At the r2SCAN level, V_Mo^{0} in Sc2MoCr (space group P4mm) (32-atom simulation cell) shows a DOS within ~0.4 eV of EF of 1.011 states/eV per atom.
At the r2SCAN level, TiIrAl2(100) (space group I-4m2) (9.7 Å thick layer) shows a DOS within ~0.2 eV of EF of 0.577 states/eV per atom.
According to PET-OMat-S (machine-learned potential), LaFeSi3 (space group I4mm) has an elastic tensor component C44 of 59.47 GPa, a Poisson's ratio (Voigt–Reuss–Hill average) of 0.258, a polycrystalline longitudinal elastic wave velocity vl of 5.985 km/s, a transverse acoustic velocity vT in polycrystalline form of 3.419 km/s and a Debye temperature (elastic) of 439.0 K.
At the PBEsol level, a neutral O vacancy in BaCdOPo (space group P63mc) (32-atom cell, from the pure elements) shows a ΔEf of 3.49 eV.
At the HSE12s level, Cd3S2Se(10-10) (space group P63mc) (10.9 Å thick layer) shows an electron affinity of 4.15 eV.
According to HSE06, Be substituting for Cd in wurtzite CdTe (space group P63mc) (1 in 18) has a theoretical maximum bandgap in the neighbourhood of the Fermi energy of 1.698 eV and a theoretical energy of the lowest unoccupied state relative to the highest occupied state of 1.698 eV. Experimentally, CdTe (P63mc) has a band gap of 1.47 eV (film, UV-Vis absorption).
At the r2SCAN level, MoCu2Al6 (space group P-3m1) shows an a-axis length of 3.953 Å and a c-axis lattice parameter of 10.94 Å.
According to HSE06, S substituting for O (next to 1 Pt and 2 Sn) in SnPtO4 (space group I41md) (1 in 16) has an a-axis length of 6.644 Å, a c-axis lattice parameter of 6.414 Å, an avg. dopant–NN distance (3 neighbors) of 2.285 Å and a change in cell volume per atom of 3.872 %.
According to HISS+SOC, SrOs2O6(10-11) (space group P-31m) (10.2 Å thick layer) (remark: doubtful: it includes the strain energy of another functional's geometry) has a surface energy γ of 0.43 J/m².
At the HSE06 level, F_O (3-fold site) in Na2BiSbO4 (space group C2) (1 out of 16) shows a theoretical maximum bandgap in the neighbourhood of the Fermi energy of 1.758 eV and a theoretical energy of the lowest unoccupied state relative to the highest occupied state of 0.000 eV.
According to MS-PBEl, Al_Ni^{0} in Ni2Cu3Al3 (space group P-62m) (24-atom simulation cell) has a DOS within ~0.4 eV of EF of 0.221 states/eV per atom.
At the HSE03 level, Bi_Te (next to 2 Pt and 1 Sn) in SnPtS2Te2 (space group Imm2) (1 out of 8) shows a DOS within ~0.4 eV of EF of 0.182 states/eV per atom.
At the r2SCAN+SOC level, Au5Ag2(001) (space group C2/c) (3.7 Å thick layer) shows a DOS within ~0.2 eV of EF of 0.354 states/eV per atom.
According to PBEsol, Zn5S3Se2(100) (space group Imm2) (7.7 Å thick layer) has a VBM depth below vacuum of 5.90 eV.
At the r2SCAN+D3(BJ) level, a sheet of InGeS3 (space group P-31m) (4 layers) shows a VBM depth below vacuum of 6.40 eV.
According to HSE06, Ir2Ni8Zn(100) (space group C2/m) (12.2 Å thick layer) (remark: doubtful: it includes the strain energy of another functional's geometry) has a surface energy γ of 0.86 J/m².
According to HSE06, Pb2STe (space group P-1) has a theoretical maximum bandgap in the neighbourhood of the Fermi energy of 1.061 eV and a theoretical energy of the lowest unoccupied state relative to the highest occupied state of 1.061 eV.
At the r2SCAN level, Zn2PBr (space group I-42d) shows a G_VRH of 19.24 GPa, a Hill-averaged Young's modulus of 50.91 GPa, an elastic tensor component C11 of 60.94 GPa, an elastic tensor component C12 of 39.35 GPa, an elastic tensor component C13 of 39.30 GPa and an elastic tensor component C33 of 76.06 GPa.
According to r2SCAN+D3(BJ), a 2D sheet of TaSn2S6 (space group C2/m) (2-layer stack) has a DOS within ~0.2 eV of EF of 0.174 states/eV per atom.
At the PBEsol level, Bi_Ti in perovskite calcium titanium trioxide (space group Pnma) (1 out of 8) (remark: doubtful) shows a cell spin magnetic moment of 0.091 μ_B and a maximum atom-resolved spin moment of 0.013 μ_B.
According to PBEsol, BaSr3Cu4O6 (space group P1) has a formation energy from the elements of -1.74 eV atom⁻¹.
At the r2SCAN level, DyVO4 (space group I41/amd) shows a formation energy from the elements of -3.23 eV atom⁻¹.
At the r2SCAN+SOC level, ThPt2B2C(100) (space group I4/mmm) (3.8 Å thick layer) shows a DOS within ~0.2 eV of EF of 0.435 states/eV per atom.
According to r2SCAN, a (10-10) film of Sc3As2S (about 10 Å thick ({211} on the underlying cubic axes)) has a DOS within ~0.2 eV of EF of 0.745 states/eV per atom.
According to LDA, Pt_Si in ThSi2-type yttrium disilicide (1 out of 20) (remark: doubtful: it includes the strain energy of another functional's geometry) has an energy of substitution of -2.74 eV.
According to HSE06, La3Pd2Ni7 (space group C2/m) has a DOS within ~0.4 eV of EF of 0.406 states/eV per atom.
According to PET-OMat-S (machine-learned potential), AuSnSb (space group P213) has a lowest optical phonon frequency at Γ (imaginary shown as negative) of 36.76 cm-1.
According to r2SCAN+SOC, the (001) surface of Pd8GaGe2 (space group Immm) (17.4 Å film) has a theoretical energy gap of 0.00 eV.
At the r2SCAN level, Au_Sn in PbSnS2 (space group P-1) (1 out of 8) (remark: doubtful: the cells may differ in a second way, such as a distortion that only some of them made, so their differences needn't come from the stated change) shows an a-axis length of 4.239 Å, a lattice parameter b of 7.425 Å, a c-axis lattice parameter of 7.059 Å, an avg. dopant–NN distance (6 neighbors) of 3.005 Å and a change in cell volume per atom of 2.256 %.
At the r2SCAN level, V_Fe^{0} in TiFe6Sn6 (space group P6/mmm) (pure-element reservoirs, 39-atom supercell) (remark: not the ground state) shows a ΔEf of 0.57 eV.
According to vdW-DF-C09, a neutral O vacancy (3-fold site) in NaBiZr2O6 (space group C2/m) (30-atom cell) (remark: doubtful) has a theoretical maximum bandgap in the neighbourhood of the Fermi energy of 1.588 eV.
At the PBEsol level, CeRh2Ge2(100) (space group I4/mmm) (4.1 Å thick layer) shows a surface energy γ of 1.61 J/m².